crystal  space group  system  method  result  experiment
beta-Sn3N4  -  -  PBE  lattice constant a 8.939 Å; lattice constant c 3.471 Å; density 5.698 g/cm³; mean distance to the nearest neighbour 2.051 Å; shortest distance from Sn to its first shell of neighbours 2.048 Å; longest distance from Sn to its first shell of neighbours 2.078 Å  Sn3N4 (γ, spinel, Fd-3m): density 7.42 g/cm³
YBaCuFeO5  P4mm  -1% biaxial strain in the (001) plane  PBE  lattice constant a 3.856 Å; lattice constant c 7.920 Å; density 6.003 g/cm³; mean distance to the nearest neighbour 2.070 Å; shortest distance from Ba to its first shell of neighbours 2.773 Å; longest distance from Ba to its first shell of neighbours 2.946 Å  unstrained YBaCuFeO5 (P4mm): a = 3.867, c = 7.656 Å
Mo1 Re1 S8 W2  #187  +1% biaxial strain in the (0001) plane  PBE+D3(BJ)  lattice constant a 3.180 Å; lattice constant c 23.95 Å; density 7.174 g/cm³; mean distance to the nearest neighbour 2.406 Å; shortest distance from S to its first shell of neighbours 2.390 Å; longest distance from S to its first shell of neighbours 2.414 Å  -
sinoite (Si2N2O)  -  at 4 GPa  PBEsol  lattice constant a 8.841 Å; lattice constant b 5.437 Å; lattice constant c 4.816 Å; density 2.875 g/cm³; mean distance to the nearest neighbour 1.664 Å  Si2N2O (Cmc21): a = 8.843, b = 5.473, c = 4.835 Å (on the paper's own axes); Si2N2O (sinoite, Cmc21) at ambient pressure: density 2.84 g/cm³ (calculated density)
Cu1 O2 Zn1  #187  -  PBE  lattice constant a 3.511 Å; lattice constant c 4.308 Å; density 5.809 g/cm³; mean distance to the nearest neighbour 2.027 Å  -
Bi1 Cl4 Li1  -  2D form  PBE  lattice constant a 3.985 Å; lattice constant b 6.842 Å; mean distance to the nearest neighbour 2.689 Å; height between the outermost atoms 3.122 Å; shortest distance from Cl to its first shell of neighbours 2.635 Å; longest distance from Cl to its first shell of neighbours 2.776 Å  -
diopside (CaMgSi2O6)  C2/c  -  LDA  lattice constant a 9.675 Å; lattice constant b 8.769 Å; lattice constant c 5.211 Å; density 3.379 g/cm³; mean distance to the nearest neighbour 1.725 Å; β of the conventional cell 105.7 °  a = 9.747, b = 8.932, c = 5.249 Å (powder XRD, on the paper's own axes), density 3.275 g/cm³ (diopside, 298 K)
Ag3 Cu1 S2  #72  -  PBEsol  lattice constant a 7.328 Å; lattice constant b 10.82 Å; lattice constant c 6.012 Å; density 6.285 g/cm³; mean distance to the nearest neighbour 2.336 Å  Ag3 Cu1 S2 (jalpaite, I41/amd): density 6.76 g/cm³